Band gap, by material and method

Ca3Pd4Bi8 (Pbam). Calculations give 0.00 eV with revTPSS and 0.00 eV with r²SCAN+rVV10. Measurements give 0 eV (orthorhombic Ca3Pd4Bi8 type, metallic, no gap).

Cr3B4 (Immm). Calculations give 0.00 eV with DFT-PBEsol, 0.00 eV with DFT (r2SCAN) and 0.00 eV with hybrid DFT (HSE06). Experiment gives 0 eV (metallic, no gap).

Sr2Sb2O7 (Imma). Calculations give 3.85 eV with GW (G0W0 from r²SCAN), 2.30 eV with DFT (r2SCAN) and 1.61 eV with DFT (LDA). Measurements give 4.3 eV (orthorhombic, powder, UV-vis diffuse reflectance).

Mn4Si7 (P-4c2). Calculations give 1.00 eV with DFT (r2SCAN), 0.79 eV with DFT-PBEsol and 0.94 eV with hybrid DFT (HSE06). Experiment gives 0.6 eV (from intrinsic conduction above 500 C, compositions MnSi1.73 to MnSi1.75).

Cs2UCl6 (P-3m1). Calculations give 1.03 eV with r²SCAN+rVV10, 0.77 eV with v2-sregTM and 3.19 eV with hybrid DFT (HSE06). In the lab it is 3.17 eV (optical gap, single crystal, UV absorption at 200-400 nm).

L12 CuAu3. Calculations give 0.00 eV with DFT (r2SCAN), 0.00 eV with DFT-PBE and 0.00 eV with DFT-PBEsol. In the lab it is 0 eV (ordered L1_2, metallic, no gap).

monoclinic KGdW2O8. Calculations give 5.23 eV with hybrid DFT (HSE06), 4.15 eV with DFT (r2SCAN) and 4.19 eV with r²SCAN+U. In the lab it is 4.3 eV (single crystal).

orthorhombic InS (Pnnm). Calculations give 0.91 eV with DFT-PBE, 1.61 eV with mBJ and 1.55 eV with GW (G0W0 from PBE). In the lab it is 1.9 eV (single crystal, 300 K, optical measurements).

EuFe2P2 (I4/mmm). Calculations give 0.00 eV with hybrid DFT (HSE06), 0.00 eV with DFT (r2SCAN) and 0.00 eV with DFT-PBEsol. In the lab it is 0 eV (metallic, no gap).

B2 CsAu. Calculations give 1.84 eV with PBE0, 1.08 eV with DFT-PBE and 0.77 eV with DFT-PBEsol. In the lab it is 2.5 eV and 2.6 eV (optical gap, CsCl type, 298 K).

β-Cr2N. Calculations give 0.00 eV with hybrid DFT (HSE06), 0.00 eV with DFT-PBE and 0.00 eV with DFT (LDA). Measurements give 0 eV (metallic, no gap).

ThIrSi3 (I4mm). Calculations give 0.00 eV with hybrid DFT (HSE06), 0.00 eV with DFT (r2SCAN) and 0.00 eV with DFT-PBEsol. In the lab it is 0 eV (tI10, a metal, no gap).